First-principles data

compound  space group  functional  remark  theoretical band gap [eV]  measured
ScRuGa3  Pm-3m  DFT (r2SCAN)  -  0.00  -
TiFeSb  F-43m  DFT (r2SCAN)  -  0.00  -
PdPtAu4  Amm2  hybrid DFT (HSE06)  -  0.00  -
Dy3CoAlS7  P63  DFT (r2SCAN)  4f levels left out  0.65  -
NbCr4Al  F-43m  hybrid DFT (HSE06)  -  0.00  -
K2PbUO6  Fm-3m  hybrid DFT (HSE06)  -  3.12  -
KCoMn2Br8  P2/m  hybrid DFT (HSE06)  -  0.00  -
Zn2SnS4  P-42m  DFT (r2SCAN)  -  1.64  -
LaY2Ni4Ga2  C2/m  DFT (r2SCAN)  -  0.00  -
sabinaite (Na4Zr2TiO4(CO3)4)  -  hybrid DFT (HSE06)  -  5.02  -
Rb4KF5  I4/m  hybrid DFT (HSE06)  -  7.71  -
ThTcBr  R-3m  hybrid DFT (HSE06)  -  0.00  -
Ca3Y4S8  C2/m  hybrid DFT (HSE06)  -  0.00  -
Tl2AgCrCl6  C2/m  hybrid DFT (HSE06)  -  2.97  -
C8H2Cu2N12O  C2/c  hybrid DFT (HSE06)  -  3.46  -
EuB2H6  C2/m  hybrid DFT (HSE06)  -  2.79  -
Ba(OH)2·3H2O  Pnma  hybrid DFT (HSE06)  -  6.74  -
Ca5As2  P-1  hybrid DFT (HSE06)  -  0.00  -
KNa2PO2S2  C2  DFT (r2SCAN)  -  4.03  -
CaMnSn  P4/nmm  DFT (r2SCAN)  -  0.29  -
Ti4SnSbN2  P-6m2  DFT (r2SCAN)  -  0.00  -
Sr2SnBi2  P4/mbm  hybrid DFT (HSE06)  -  0.00  -
CsCaZrF7  Cmcm  hybrid DFT (HSE06)  -  8.41  -
WMo8  I4/mmm  DFT (r2SCAN)  -  0.00  -
AgAlSe2 (silver aluminium diselenide)  P3m1  hybrid DFT (HSE06)  -  1.85  AgAlSe2 (I-42d): band gap 2.5 eV
defect chalcopyrite zinc gallium telluride  -  GW (G₀W₀@r2SCAN)  -  2.08  band gap 1.35 eV (defect chalcopyrite, 298 K, structure assignment uncertain)
C8H5ClO3  P21/c  r2SCAN+rVV10  -  2.44  -
ZnHCl  P21/c  hybrid DFT (HSE06)  -  5.13  -
Cs3SmEr2Se6  C2/m  hybrid DFT (HSE06)  4f levels left out  2.56  -
ZrO2  C2/m  hybrid DFT (HSE06)  -  5.67  ZrO2 (phase not stated): band gap 5.8 eV (gate oxide)
PrSiAs3  Pna21  DFT (r2SCAN)  4f levels left out  0.00  -
Cu2FeCl6  P-1  hybrid DFT (HSE06)  -  1.32  -